AgAs2In3Se2 (No. 115); DFT (r2SCAN) (remark: doubtful: the gap is so narrow that the bands may be crossed or inverted); theoretical band gap E_g: 0.02 eV
Ag2InS4Sc (No. 82), 1 + 1 superlattice; PBE0; theoretical band gap E_g: 3.33 eV
Nb5Ru2Ta5 (No. 10), 1 + 1 superlattice; DFT (r2SCAN); theoretical band gap E_g: 0.00 eV
CoIrLiSi (No. 216), 1 + 1 superlattice; PBEsol+DMFT; theoretical band gap E_g: 0.00 eV
HfSi2TaW2 (No. 42); hybrid DFT (HSE06); theoretical band gap E_g: 0.00 eV
Au2NiZn (No. 123); WC; theoretical band gap E_g: 0.00 eV
Ag2Al3CuW2 (No. 99); hybrid DFT (HSE06); theoretical band gap E_g: 0.00 eV
AgCs3CuI (No. 123), 1 + 1 superlattice; WC; theoretical band gap E_g: 0.00 eV
MoPt2-type Pt2V (No. 71); DFT-LDA; theoretical band gap E_g: 0.00 eV
MgPbSnTe3 (No. 156); rMS-RPBEl (remark: doubtful: the gap is so narrow that the bands may be crossed or inverted); theoretical band gap E_g: 0.09 eV
Ir5Ta3Ti3W (No. 35), 1 + 1 superlattice; HISS; theoretical band gap E_g: 0.00 eV
CdPb2S2Se2Sn (No. 6), 3 + 3 superlattice; DFT (r2SCAN); theoretical band gap E_g: 0.00 eV
Pt2NiGa (I4/mmm); DFT-LDA; theoretical band gap E_g: 0.00 eV
PdCuTe2Se2 (P2), 4 + 4 superlattice; hybrid DFT (HSE06); theoretical band gap E_g: 0.00 eV
Ca4Ge2LaLuN2 (No. 123), 1 + 1 superlattice; WC; theoretical band gap E_g: 0.00 eV
TlRbLi2TeSe (Pmm2), 3 + 3 superlattice; CAM-B3LYP; theoretical band gap E_g: 4.25 eV
SrCaTi2O6 (P4/mmm), 1 + 1 superlattice; DD-r2SCANH; theoretical band gap E_g: 3.63 eV
AuBaMg2Zn (No. 107); DFT (r2SCAN); theoretical band gap E_g: 0.00 eV
GePdTi (No. 62); LAK; theoretical band gap E_g: 0.00 eV
Mg2N4SiSn (No. 6), 2 + 2 superlattice; DSH; theoretical band gap E_g: 2.87 eV
CdMgTe2 (No. 59), 2 + 2 superlattice; hybrid DFT (HSE06); theoretical band gap E_g: 0.00 eV
SnSeS (I212121), 1 + 1 superlattice; PBEsol+D3(BJ); theoretical band gap E_g: 1.64 eV [expt.: SnSeS (alloy, P-3m1): band gap 1.59 eV (nanostructure, diffuse reflectance)]
NaPoSSe (No. 119), 1 + 1 superlattice; mTASK; theoretical band gap E_g: 0.00 eV
Ba2HgO4Zn (No. 10), 1 + 1 superlattice; DFT (PBEsol); theoretical band gap E_g: 2.38 eV
At2Pb, sheet, two layers, turned 180°, At over At; TASK; theoretical band gap E_g: 3.18 eV
Te4VZr (No. 164), 2 + 2 superlattice; PBEsol+DMFT; theoretical band gap E_g: 0.00 eV
AlAsHRb (No. 160); hybrid DFT (HSE06); theoretical band gap E_g: 2.93 eV
AlGaSSeTe (No. 9), 1 + 1 superlattice; r2SCAN+D3(BJ); theoretical band gap E_g: 2.16 eV
CdHfPd2 (No. 225); optB86b-vdW; theoretical band gap E_g: 0.00 eV
FeRuV2 (No. 51), 2 + 2 superlattice; PBEsol+DMFT; theoretical band gap E_g: 0.00 eV
N2NiSn (No. 122); hybrid DFT (HSE06) (remark: doubtful: a missing or small moment may come from starting with too little spin, or none); theoretical band gap E_g: 0.00 eV
AlInSe3 (No. 160); r2SCAN+D3(BJ); theoretical band gap E_g: 1.53 eV